First-principles data

Compound, Symmetry, System, Theory, Remark, Result, experimental value
Ca3ZnO, Pm-3m, -, rMS-RPBEl, -, cell volume per atom 23.6 Å³/atom, -
tetragonal Mg2PbSiP4, I-4, -, PBEsol, without LO-TO splitting, highest Γ-point phonon frequency 459 cm-1, -
Zn2ScGa3O8, R-3m, -, r2SCAN, -, static εr 11.9, -
orthorhombic ordered In0.8Ga0.2As0.2Sb0.8, Imm2, -1.2% biaxial strain in the (001) plane, LDA, -, strain energy 2.039 meV/atom; avg. in-plane stress (+ = tension) -0.883 GPa, -
V2FePd5, I4/mmm, -, PBEsol+SOC, -, N(E) within ~0.2 eV of EF 1.077 states/eV per atom; largest on-site spin moment 3.169 μB; maximum magnitude of the site-projected orbital moment 0.083 μB, -
Na2CaSnBr6, R3, -, r2SCAN, -, cell volume per atom 31.9 Å³/atom, -
Ti2ZnGa, P4/mmm, -, r2SCAN, -, ρph(300 K) in the ab plane 19.51 uOhm cm; phonon-limited electrical resistivity ρc at 300 K 42.70 uOhm cm; EPC constant λ 0.379; electron mean free path (EMFP) at 300 K 4.910 nm, -
HfRu2Ge, Fm-3m, -, optB88-vdW, -, cell volume per atom 15.4 Å³/atom, -
delta′-NbN, P6_3/mmc, "+1% biaxial strain in the (11-20) plane, other dimensions held", PBEsol, -, N(E) within ~0.2 eV of EF 0.211 states/eV per atom; average Fermi velocity 4.499 10⁵ m/s; strain energy 5.226 meV/atom; avg. in-plane stress (+ = tension) 7.849 GPa, -
BaPd2Au, R-3m, -, BEEF-vdW, -, N(E) within ~0.2 eV of EF 0.355 states/eV per atom; average Fermi velocity 7.864 10⁵ m/s, -
rhombohedral NaAgF6, R-3, -1% uniaxial strain along [1-100], PBEsol, doubtful: two programs disagree under PBEsol, cell volume per atom 14.5 Å³/atom, -
orthorhombic Hf2CdN, Cmcm, -, OFR2, -, calculated band gap 0.00 eV, -
TiP-type ZrAs, -, +1.8% shear strain between [11-20] and [0001], rev-vdW-DF2, -, N(E) within ~0.2 eV of EF 0.321 states/eV per atom; strain energy 2.377 meV/atom; shearing stress (τ) 2.078 GPa, -
rhombohedral KNbO3, R3m, "+1.5% uniaxial strain along [1-100], other dimensions held", PBEsol, -, calculated band gap 2.19 eV, -
PCl3, P-1, -, r²SCAN-L, -, calculated band gap 3.60 eV, -
tetragonal Zn2SiO4, I-42m, -, HSE06, -, cell volume per atom 12.5 Å³/atom, Zn2SiO4 (R-3): volume = 12.46 Å³/atom (diffraction)
rhombohedral GdKO2, R-3m, -, HSE12s, -, net magnetization 1.75 Bohr magnetons per atom, -
monoclinic Ag2Au2SnPbO4, C2, +0.5% biaxial strain in the (001) plane, r2SCAN, without LO-TO splitting, highest Γ-point phonon frequency 552 cm-1, -
hexagonal YHI2, P6_3/mmc, -, HSE06+D3(BJ), -, calculated band gap 3.54 eV, -
trigonal InAl5As3Sb3, P3m1, -1% biaxial strain in the (11-20) plane, HSE06, -, calculated Eg^dir 1.050 eV; strain energy 2.196 meV/atom; avg. in-plane stress (+ = tension) -1.312 GPa, -
tetragonal Ti2RuZn, P4/mmm, -, PET-OMat-S (machine-learned potential), -, bulk modulus B0 145 GPa, -
trigonal MgPt3Ag2, P-3m1, -, r2SCAN, without LO-TO splitting, highest Γ-point phonon frequency 263 cm-1, -
tetragonal VTaC2, P4mm, -, r2SCAN, -, ΔHf -0.63 eV per atom, -
orthorhombic AgAuSn8, C222, -, SevenNet-0 (machine-learned potential), -, isotropic shear modulus μ (Hill approximation) 6.88 GPa; Hill-averaged Young's modulus 19.67 GPa; highest Γ-point phonon frequency of the simulation cell 111.6 cm-1; ν_VRH 0.430; isotropic aggregate VP 2.675 km s⁻¹; transverse sound velocity vt of the polycrystalline aggregate 0.939 km s⁻¹, -
orthorhombic TaTiCN, Imm2, -, MACE-MPA-0 (machine-learned potential), without LO-TO splitting, highest Γ-point phonon frequency 530 cm-1, -
tetragonal CaTl2GeSe4, I-42m, -, PBE0-1/3, -, cell volume per atom 28.8 Å³/atom, -
orthorhombic HfZrAuCu, Cmm2, -, r2SCAN, -, cell volume per atom 18.4 Å³/atom, -
cubic BaZrO3, Pm-3m, -, LDA, -, cell volume per atom 14.3 Å³/atom, volume = 14.73 Å³/atom (diffraction)
LaYTl2Te4, P2/m, -, r²SCAN+SOC, -, mh* (harmonic average over directions) 0.237 mₑ, -
rhombohedral Cs3K2AuSb2, R-3m, "+2.4% biaxial strain in the (0001) plane, other dimensions held", RS-DDH, -, calculated Eg^dir 2.010 eV, -
hexagonal InS, P6_3/mmc, -, LDA, -, cell volume per atom 24.8 Å³/atom, InS (Pnnm): volume = 23.29 Å³/atom (diffraction)
monoclinic ScAlO3, P2_1/m, -, LDA, doubtful, mh* (harmonic average over directions) 2.302 mₑ, -